First-principles data

| Compound | Symmetry | Case | measured | Method | Remark | Result |
|---|---|---|---|---|---|---|
| TiPtAl2 | P4/mmm | - | - | TM | - | computed VBM–CBM gap 0.0 eV |
| Sc3NiCu2 | Cmmm | - | - | HSE06 | without LO-TO splitting | top zone-centre optical mode 243 cm^-1 |
| Hf3NbRh2 | P4/mmm | - | - | PET-MAD-S 1.6 (machine-learned potential) | - | minimum optical phonon frequency ω_min at the Γ point (imaginary modes negative) 62.93 cm^-1 |
| C3BrN | P2_1/m | - | - | r²SCAN+rVV10+SOC | - | mean atomic volume 18 Å³/atom |
| AuGaSSe | I212121 | - | - | SevenNet-0 (machine-learned potential) | doubtful: it relaxed to a cell whose proportions differ from the given one's by over 8% | mean atomic volume 23 Å³/atom |
| Ti3Si2 | P4/mbm | - | - | r²SCAN | - | mean density of states in a window of roughly ±0.2 eV centred on EF 0.762 states/eV per atom |
| CdLa3O | Pm-3m | uniaxially strained by +1% along [110] | - | optB88-vdW | doubtful | mean density of states in a window of roughly ±0.2 eV centred on EF 0.683 states/eV per atom |
| P2Sb2S3 | R-3m | - | - | rVV10 | - | mass density 4.289 g/cm3; average nearest-neighbor distance 2.671 angstrom; cell length a 3.481 angstrom; c-axis lattice parameter 44.45 angstrom; ⟨d⟩ from the P site to its 6 NNs 2.508 angstrom |
| SrCuGe3 | I4mm | - | - | SevenNet-0 (machine-learned potential) | - | minimum optical phonon frequency ω_min at the Γ point (imaginary modes negative) 58.82 cm^-1 |
| HfTiSe4 | P2/m | - | - | vdW-DF2 | without LO-TO splitting | top zone-centre optical mode 234 cm^-1 |
| BaLuPd2P2 | P-3m1 | in the unit cell of BaLaPd2P2 | - | LDA | - | mean density of states in a window of roughly ±0.2 eV centred on EF 0.235 states/eV per atom |
| rutile NbO2 | - | in the unit cell of MoO2 | - | TM | - | mean density of states in a window of roughly ±0.2 eV centred on EF 0.825 states/eV per atom |
| Be2Hg2ZnS5 | I-4m2 | -2.4% uniaxial strain along [110] | - | GGA-PBEsol | without LO-TO splitting | top zone-centre optical mode 571 cm^-1 |
| CdCoCu4O6 | Pmm2 | - | - | HSE06 | not the ground state; doubtful | largest local spin magnetic moment μ_spin 2.682 Bohr magnetons |
| VCr3SeS5 | P1 | - | - | r²SCAN | not the ground state | electron effective mass m* 1.83 m_e |
| NbPd2 | Immm | at 6 GPa | - | r²SCAN+SOC | - | mean atomic volume 15 Å³/atom |
| NaLiCdTiO4 | I-4 | +3% biaxial strain in the (001) plane, other dimensions held | - | HSE06 | - | computed lowest direct band-gap energy E_dir 5.100 eV |
| OsInO4 | P21/c | - | - | PBEsol+SOC | - | mean density of states in a window of roughly ±0.4 eV centred on EF 0.539 states/eV per atom; largest local spin magnetic moment μ_spin 0.166 Bohr magnetons; largest orbital moment magnitude on any atom 0.008 Bohr magnetons |
| GeSe | P3m1 | - | GeSe (Pnma): smallest direct gap = 1.15 eV (single crystal, room-temperature absorption) | mBEEF | - | computed lowest direct band-gap energy E_dir 1.321 eV |
| RuSe2 | C2/m | +1.2% shear strain between [001] and [010] | - | rVV10 | - | minimum optical phonon frequency ω_min at the Γ point (imaginary modes negative) 97.36 cm^-1 |
| Hg2SeTe | P3m1 | +2.25% axial strain along [1-100] at fixed cross-section | - | PET-OMAD-S (machine-learned potential) | without LO-TO splitting | top zone-centre optical mode 163 cm^-1 |
| V2InC | P6_3/mmc | - | - | r²SCAN+rVV10 | - | mean density of states in a window of roughly ±0.2 eV centred on EF 0.622 states/eV per atom |
| wurtsalt ZnZrN2 | - | - | - | CAM-B3LYP | - | computed VBM–CBM gap 6.2 eV |
| HfV2Al3In | Fmm2 | - | - | LDA | - | mean density of states in a window of roughly ±0.4 eV centred on EF 0.610 states/eV per atom |
| KNaNb2O6 | R3m | - | - | BLYP | doubtful: it includes the strain energy of another functional's geometry | formation energy -2.6 eV per atom |
| YPdRhGe2 | I-4m2 | - | - | r²SCAN | - | mean density of states in a window of roughly ±0.2 eV centred on EF 0.623 states/eV per atom; intraband plasma frequency ωp (isotropic average) 3.748 eV; ab-plane unscreened plasma frequency 3.042 eV; Drude plasma energy ħω_p along the c axis 4.862 eV; direction-averaged resistivity scaling figure of merit (ρ0λ) 18.70 10⁻¹⁶ Ω m²; product of resistivity and electron mean free path in the ab plane 22.91 10⁻¹⁶ Ω m² |
| CaMgTl2I6 | Pm | - | - | r²SCAN+rVV10+SOC | - | formation energy -1.4 eV per atom |
| In4GaSb5 | R3m | - | - | PET-MAD-S 1.6 (machine-learned potential) | - | minimum optical phonon frequency ω_min at the Γ point (imaginary modes negative) 28.04 cm^-1; Tr(κL)/3 at 300 K 11.90 W/m-K; lattice thermal conductivity perpendicular to the c axis at 300 K 12.61 W/m-K; κph ∥ c at 300 K 10.48 W/m-K; mean phonon thermal conductivity κph at 300 K, excluding phonon-isotope scattering 11.98 W/m-K |
| Pd5AgTe | P4/mmm | - | - | GGA-PBEsol | - | c44 68.80 GPa; Poisson's ratio (Voigt–Reuss–Hill average) 0.368; polycrystalline longitudinal sound velocity 4.464 km/s; shear sound speed (polycrystalline) 2.040 km/s; Debye temperature from elastic constants 267.9 K |
| γ-InSe | R3m | +3.38% shear strain between [1-100] and [11-20] | - | r²SCAN+D3(BJ) | - | minimum optical phonon frequency ω_min at the Γ point (imaginary modes negative) 40.15 cm^-1 |
| W4Cu3 | P6/mmm | - | - | r²SCAN | - | formation energy 0.3 eV per atom |
| Mg3HfTi2Ir3Ga3 | Imm2 | - | - | WC | doubtful | electron effective mass m* 1.46 m_e |